Calculated properties

Task: estimate the GGA-PBE result for zinc blende ZnSe.
Answer: volume 23.5 Å³ per atom
In the lab, it shows a volume of 22.76 Å³/atom (diffraction).

Q: What does PET-MAD-S 1.6 (machine-learned potential) give for YAl2N3 in #8?
A: The formation energy is -1.53 eV per atom.